Calculated properties

1. CaCu2GeSe4 in I-4: HSE06 hybrid DFT calculated Eg (direct) 1.518 eV, median ħω of optical transitions 5.607 eV
2. Tl2PbBr4 in C2/m, -1.2% uniaxial strain along [100]: mBEEF calculated Eg (direct) 2.740 eV
3. Cu6Si2O7 in P2/c: HSEsol calculated Eg (direct) 1.793 eV
4. ordered Hg0.2Zn0.8S in I-4: DSH calculated Eg (direct) 2.920 eV
5. β-MoSi2 in P6_222, +3% uniaxial deformation along [0001], cell otherwise fixed: Hartree-Fock calculated Eg (direct) 5.890 eV
6. C16H12N8Te2 in P-1: r²SCAN+D3(BJ) calculated Eg (direct) 2.034 eV
7. C7H8N4Te in P21: r²SCAN+D3(BJ) (remark: doubtful: the cell isn't fully relaxed) calculated Eg (direct) 1.747 eV
8. Mg2SnS4 in I-42m, +3.6% biaxial strain in the (100) plane: B1WC calculated Eg (direct) 3.465 eV [experimental value: unstrained Mg2SnS4 (orthorhombic, Pnma): band gap 2.05 eV (approximate)]
9. Cd3Zn3SeTe5 in P3m1: r2SCAN meta-GGA calculated Eg (direct) 0.750 eV
10. tetragonal perovskite HfO3Sr, uniaxial [110] strain of -0.75%: HSE06 hybrid DFT calculated Eg (direct) 5.702 eV, energy relative to the unstrained structure 0.750 meV per atom, uniaxial stress (tension positive) -2.165 GPa [experimental value: HfO3Sr (Pnma): band gap 6.1 eV (film, spectroscopic ellipsometry)]
11. Cl2I2K2Mg in I4/mmm: GW (G0W0@PBEsol) calculated Eg (direct) 5.971 eV, median ħω of optical transitions 10.37 eV
12. C4H6As10 in P2_1/c: HISS calculated Eg (direct) 0.816 eV